Calculated properties

- Fe3Al (Fm-3m), +1% biaxial strain in the (001) plane: WC near-Fermi-level density of states (DOS, window half-width ≈ 0.2 eV) 0.945 states/eV per atom, mean magnitude of the group velocity on the Fermi surface 2.489 10⁵ m/s, DOS spin polarization near E_F -44.83 %, highest spin moment of any atom 2.386 μB; vs experiment: unstrained Fe3Al (Fm-3m): ordered moment = 1.5 μB (for Fe)
- W3VSe4Te4 (No. 25): r2SCAN+rVV10 atomic volume 23.2 Å³/atom
- LaCu2P2 (I4/mmm): MS-B86bl near-Fermi-level density of states (DOS, window half-width ≈ 0.2 eV) 0.318 states/eV per atom
- 2H-CdI2: hybrid DFT (HSE06) calculated direct gap E_g,dir 3.603 eV; vs experiment: CdI2 (P63mc): smallest direct gap = 3.8 eV (at an unstated temperature, by optical reflectivity, on a single crystal)
- TaReS2Se2 (P3m1): rVV10 K_0 52 GPa
- Al3B2As5 (No. 44): PBE0 K_0 95 GPa
- Ti4V (No. 87): DFT-PBEsol softest optical mode frequency at q = 0 (negative if unstable) -49.47 1/cm
- In3Al3P2Sb4 (No. 156), pressure: 6 GPa: GAM calculated E_g 0.00 eV